DFT results

Compound & Space group & Case & Functional & Remark & Result & measured \\
\hline
rhombohedral NaSbO$_{2}$ & R-3m, no. 166 & under an applied pressure of 4.5 GPa & WC & - & calculated bandgap 0.2 eV & - \\
rhombohedral ordered Hf$_{0.5}$Zr$_{0.5}$ & R-3m, no. 166 & under an applied pressure of 3 GPa & rev-vdW-DF2 & - & calculated bandgap 0.0 eV & - \\
monoclinic PtSnS$_{2}$Te$_{2}$ & P2/m, no. 10 & - & PBEsol & - & longest S bond length in the first coordination shell 2.655 Å & - \\
HfO2 & Pca21 & -2.4% uniaxial strain along [010] & PBEsol & - & mean atomic volume 11 Å^3/atom & unstrained HfO2 (P21/c): volume 11.53 Å³/atom (diffraction) \\
tetragonal ordered ZnS$_{0.5}$Se$_{0.5}$ & P-4m2, no. 115 & - & WC & doubtful: it includes the strain energy of another functional's geometry & structural energy difference relative to the P3m1 form -4.03 meV atom⁻¹ & - \\
Ba3SeTe2 & P3m1 & P3m1 order with 31% unlike pairs & HSE06 & - & calculated bandgap 2.4 eV & - \\
hexagonal Hg$_{3}$Li & P6$_{3}$/mmc, no. 194 & (0001)-plane biaxial strain: +1.2% & PET-OMat-S (machine-learned potential) & - & mean atomic volume 23 Å^3/atom & - \\
Lu2MnAl & Pbcm & - & PBE & - & cell parameter a 5.755 Å; b lattice parameter 11.13 Å; unit-cell parameter c 5.362 Å & - \\
tetragonal CdSnS$_{2}$ & P4/mmm, no. 123 & - & PET-MAD-S 1.6 (machine-learned potential) & - & ΔE$_{f}$ -0.6 eV per atom & - \\
monoclinic NiPtHf$_{2}$Si$_{2}$ & P2$_{1}$/m, no. 11 & - & PBEsol & - & D$_{calc}$ 12.31 g/cm³; average nearest-neighbor distance 2.478 Å; cell parameter a 6.446 Å; b lattice parameter 3.815 Å; unit-cell parameter c 7.318 Å; β (conventional cell) 90.78 ° & - \\
monoclinic Ag$_{3}$TlSe$_{2}$ & C2/m, no. 12 & (001)-plane biaxial strain: -1.6% & r2SCAN & - & cell parameter a 16.23 Å; b lattice parameter 4.261 Å; unit-cell parameter c 9.025 Å; D$_{calc}$ 7.990 g/cm³; average nearest-neighbor distance 2.755 Å; minimum distance from Se to its nearest neighbors 2.597 Å & - \\
Pt5B4 & P63/mmc & - & RPBE & - & density of states within about 0.4 eV of the Fermi energy 0.356 states/eV per atom & - \\
monoclinic ordered Sc$_{0.8}$Al$_{0.2}$N & C2/m, no. 12 & (010)-plane biaxial strain: -2% & PBE & doubtful: the gap is so narrow that the bands may be crossed or inverted & calculated bandgap 0.1 eV & - \\
tetragonal C$_{3}$Si & P-4m2, no. 115 & - & PET-OMAD-S (machine-learned potential) & - & K$_{0}$ 271 GPa & - \\
trigonal Pt$_{2}$TiSe$_{6}$ & P-3m1, no. 164 & (0001)-plane biaxial strain: -1.2% & PBE+D3(BJ) & - & density of states within about 0.2 eV of the Fermi energy 0.265 states/eV per atom; strain energy 3.146 meV atom⁻¹; average in-plane stress (tensile positive) -2.042 GPa & - \\
hexagonal MoSSe & P-6m2, no. 187 & - & optB88-vdW & - & mean atomic volume 20 Å^3/atom & - \\